Computed values

DFT (PBE) predicts that a 2D form of NiI₂ (remark: not the ground state) has a largest atomic spin magnetic moment of 1.248 μ_B. PBE+U gives Ba₂NiVO₆ [Fm3̄m] a largest atomic spin magnetic moment of 1.750 μ_B. DFT (r2SCAN) predicts that AuNiVF6 [P42nm] has a largest atomic spin magnetic moment of 1.900 μ_B. DFT (LDA) predicts that TiBrCl [Imma] has a largest atomic spin magnetic moment of 1.851 μ_B. DFT (PBE) gives NaMnAs [P4/nmm] a largest atomic spin magnetic moment of 3.282 μ_B. In the lab, it shows an ordered moment of 4 μB (tetragonal Cu2Sb-type, powder, for Mn, neutron diffraction). DFT (PBE) predicts that Al2Mo [Fm-3m] (remark: doubtful) has a largest atomic spin magnetic moment of 1.113 μ_B. DFT (PBE) gives Li₂MgMn₃O₈ [R3̄m] a largest atomic spin magnetic moment of 2.797 μ_B. In experiments on Li2MgMn3O8 (cation-ordered cubic spinel, P4332), the ordered moment is 3 μB (powder, for Mn, 1.8 K, SQUID magnetisation isotherm up to 7 T). DFT (LDA) predicts that LaTiO₃ [P3̄m1] has a largest atomic spin magnetic moment of 0.000 μ_B. Measurements on LaTiO3 (orthorhombic, Pnma) find an ordered moment of 0.46 μB (for Ti). DFT (r2SCAN) predicts that NaMn2InTe4 [I-42m] (+4.5% uniaxial strain along [110]) has a largest atomic spin magnetic moment of 4.340 μ_B. PBEsol+U predicts that huntite-type LaFe₃B₄O₁₂ (+0.75% biaxial strain in the (0001) plane) (remark: not the ground state) has a largest atomic spin magnetic moment of 4.255 μ_B. HSEsol predicts that monoclinic MnSb₂S₄ [C2/m] (+0.75% biaxial strain in the (001) plane) has a largest atomic spin magnetic moment of 4.466 μ_B. DFT (r2SCAN) predicts that CsZnCrF6 [Imma] has a largest atomic spin magnetic moment of 2.870 μ_B. RPBE gives CdMnTe2 [Cm] a largest atomic spin magnetic moment of 4.059 μ_B. PBEsol+U predicts that ilmenite-type SnMnO3 [R-3] has a largest atomic spin magnetic moment of 4.591 μ_B. DFT (PBEsol) predicts that ordered Ba₀.₅Ca₀.₅VO₃ [P4/mmm] (remark: doubtful) has a largest atomic spin magnetic moment of 0.333 μ_B. DFT (PBE) gives Ca₈Mn₃Rh₂ [P4mm] a largest atomic spin magnetic moment of 3.760 μ_B. PBEsol+U predicts that LaCrO₃ [Pnma] (spins alternating (001) planes) has a largest atomic spin magnetic moment of 2.929 μ_B. Measurements on LaCrO3 (Pnma) find an ordered moment of 2.8 μB (powder, for Cr, neutron diffraction). DFT (PBEsol) gives CoCl₂ [P3̄m1] a largest atomic spin magnetic moment of 2.450 μ_B. Measurements on CoCl2 (R-3m) find an ordered moment of 3.15 μB (for Co, 4.2 K). DFT (r2SCAN) gives NaNiTaO₄ [P4₃22] a largest atomic spin magnetic moment of 1.690 μ_B. DFT (PBE) predicts that MgCoTi₂O₆ [R3] (+3.6% uniaxial strain along [1-100]) has a largest atomic spin magnetic moment of 2.490 μ_B, an energy relative to the unstrained structure of 8.241 meV/atom and a uniaxial normal stress (compression negative) of 7.192 GPa. LAK predicts that TaVO₄ [P4̄2₁m] has a largest atomic spin magnetic moment of 1.802 μ_B. LAK gives Mn2ZrTiO6 [R3] a largest atomic spin magnetic moment of 4.427 μ_B. DFT (r2SCAN) gives CuGeVO₄ [Cmcm] a largest atomic spin magnetic moment of 1.920 μ_B. DFT (LDA) predicts that TiHf₂NbO₈ [Cmm2] (+1.5% shear strain between [001] and [100]) has a largest atomic spin magnetic moment of 0.377 μ_B, an energy relative to the unstrained structure of 0.809 meV/atom and a shearing stress of 1.511 GPa.